According to SevenNet-0 (machine-learned potential), alpha-Cs₃Sb₂Cl₉ [P321, trigonal] (at p = 8 GPa) has an average volume per atom of 25.9 Å^3/atom. When Cs3Sb2Cl9 (P321) at ambient pressure is measured, the volume is 33.68 Å³/atom (diffraction).
At the SevenNet-l3i5+D3(BJ) (machine-learned potential) level, HfO2 [P42/nmc] shows an enthalpy of formation of -3.58 eV atom⁻¹. Experiment gives HfO2 (phase not stated) a formation enthalpy of -1118 kJ/mol (298 K).
At the DFT (LDA) level, an atomically thin sheet of GaTe (both in-plane lattice constants changed by +1.6%) shows a conduction band minimum below the vacuum level of 4.02 eV.
According to DFT-r2SCAN, PdCrO₂ [C2/m, monoclinic] (uniaxial strain ε = +1.5% along [010]) has a net magnetization of 0.00 Bohr magnetons per atom.
According to DFT-PBEsol, PdIr₃Ge₂Si₂ [Pm, monoclinic] has an enthalpy of formation of -0.57 eV atom⁻¹.
According to SevenNet-0 (machine-learned potential), EuGe2-type CaSi₂ has an energy difference ΔE with respect to the R-3m phase of 4.47 meV per atom.
According to DFT-PBEsol, LiLaIn₆ [P4/mmm, tetragonal] (uniaxial strain ε = +1% along [110]) (remark: doubtful: the k-mesh, or the interpolation on it, may be too coarse) has an average volume per atom of 24.3 Å^3/atom.
At the DFT-HSE06 level, Pb2SSe [P3m1] shows a theoretical band-gap energy of 0.23 eV. Measurements on PbS0.5Se0.5 (alloy, Fm-3m) find a band gap of 0.33 eV (300 K).
According to DFT-r2SCAN, In₄AlPAs₄ [Cm, monoclinic] has a directionally averaged hole effective mass (harmonic mean) of 0.115 m₀.
At the PET-OMAD-S (machine-learned potential) level, TaNbCN [P4/mmm] (+4.5% uniaxial strain along [001]) shows an average volume per atom of 11.1 Å^3/atom.
According to GFN1-xTB (tight binding), AlB₇P₈ [P-6m2, hexagonal] (at p = 1.5 GPa) has an average volume per atom of 16.1 Å^3/atom.
At the DFT (LDA) level, an atomically thin sheet of Re₂S₃Se (fixed W₂S₃Se cell) shows an electronic density of states near the Fermi level (within about 0.2 eV) of 0.328 states/eV per atom.
At the PET-OMat-S (machine-learned potential) level, KBiTi₂O₆ [P4/mmm, tetragonal] (at p = 2.5 GPa) shows an average volume per atom of 12.0 Å^3/atom.
At the PBE+D3(BJ) level, cubic GaP shows a ν (Hill average) of 0.238, a Vickers hardness (empirical model) of 7.992 GPa, a speed of sound (longitudinal, polycrystalline) of 6.092 km s⁻¹, a vt (polycrystal) of 3.574 km s⁻¹ and a θD from elastic constants of 433.3 K. As measured, GaP (F-43m) has a Poisson's ratio of 0.31 (single crystal), a Knoop hardness of 945 kgf/mm², or 9.27 GPa (zincblende), a longitudinal speed of sound of 6.32 km/s (298 K), a transverse speed of sound of 3.75 km/s and a Debye temperature of 445 K (cubic, 300 K).
According to DFT-PBE, ReMoO₅ [Cc, monoclinic] ((100) plane strained biaxially by -2%) has an electronic density of states near the Fermi level (within about 0.4 eV) of 0.368 states/eV per atom, a strain energy of 8.775 meV per atom and an average of the two in-plane principal stresses (tension taken as positive) of -5.558 GPa.
At the DFT (LDA) level, rocksalt AlAs shows an enthalpy of formation of -0.26 eV atom⁻¹. Experimentally, AlAs (F-43m) has a formation enthalpy of -116.3 kJ/mol (298.15 K).
According to DFT-PBEsol, MnCoF₄ [Cmmm, orthorhombic] (uniaxial strain ε = -1.6% along [100]) has a lattice parameter along the a axis of 6.599 Å, a lattice parameter b of 6.701 Å, a cell parameter along the c axis of 3.239 Å, a ρ of 4.402 g/cm^3, a mean nearest-neighbour distance of 2.019 Å and a shortest center-to-vertex distance in the F coordination polyhedron of 1.973 Å.
According to DFT-PBE, SrCaTiSnO₆ [I-4, tetragonal] ((100) plane strained biaxially by -0.5%) has an average volume per atom of 12.5 Å^3/atom.
According to DFT-PBEsol, delafossite CuRhO₂ [R-3m, rhombohedral] ((0001) plane strained biaxially by +1.5%) has an εzz (z normal to the (0001) plane) of -1.196 %.
At the PBE+D3(BJ) level, hexagonal H₂CdO₂ ((0001) plane strained biaxially by -2.4%, remaining dimensions unchanged) shows a mean nearest-neighbour distance of 1.241 Å, a shortest center-to-vertex distance in the O coordination polyhedron of 0.975 Å and a maximum distance from O to its first-shell neighbors of 0.975 Å.
At the DFT-PBE level, HgMn₂O₄ [C2/c, monoclinic] shows a ρ of 7.034 g/cm^3, a mean nearest-neighbour distance of 1.978 Å, a lattice parameter along the a axis of 8.391 Å, a lattice parameter b of 8.252 Å, a cell parameter along the c axis of 6.609 Å and a β (conventional cell) of 129.4 degrees.
According to PET-OMAD-S (machine-learned potential), Ag₄Rh₂HgSi [R3m, rhombohedral] has a G_VRH of 22.38 GPa, a Young's modulus E in the Hill approximation of 63.83 GPa, an elastic stiffness coefficient c11 of 200.9 GPa, an elastic stiffness coefficient c12 of 154.7 GPa, an elastic stiffness coefficient c13 of 94.00 GPa and an elastic stiffness coefficient c33 of 214.6 GPa.
According to PET-MAD-S 1.6 (machine-learned potential), MgZn₂O₃ [I-4m2, tetragonal] ((100) plane strained biaxially by +1%) has a strain energy of 1.628 meV per atom and an average of the two in-plane principal stresses (tension taken as positive) of 2.260 GPa.
According to GW (G₀W₀@PBE), LiOH [P4/nmm, tetragonal] has a theoretical band-gap energy of 7.48 eV.
According to DFT-r2SCAN, CdZn₂SeTe₂ [P3m1, trigonal] has an average volume per atom of 28.7 Å^3/atom.
According to DFT-PBE, Sr₂AgGaO₄ [P4/mmm, tetragonal] has an average volume per atom of 15.7 Å^3/atom.
According to DFT-PBE, K₂Li₃GaO₄ [P2₁/c, monoclinic] ((001) plane strained biaxially by -0.8%) has an average volume per atom of 12.7 Å^3/atom.
At the SCAN level, VGe3 [Pm-3n] (+2.4% uniaxial strain along [111]) shows a net magnetization of 0.50 Bohr magnetons per atom.
At the DFT-PBEsol level, Co₂PdNiGe₄ [Pm, monoclinic] shows an average volume per atom of 13.6 Å^3/atom.
At the WC level, zincblende SiC shows an average volume per atom of 10.4 Å^3/atom. When SiC (F-43m) is measured, the volume is 10.35 Å³/atom (diffraction).
At the DFT-PBE level, Zn₂InAl₃O₈ [R-3m, rhombohedral] (at p = 12 GPa) shows an average volume per atom of 10.0 Å^3/atom.
According to PBE+U, TiSiO4 [F-43m] (started as F-43m) (remark: doubtful) has a directionally averaged hole effective mass (harmonic mean) of 1.661 m₀.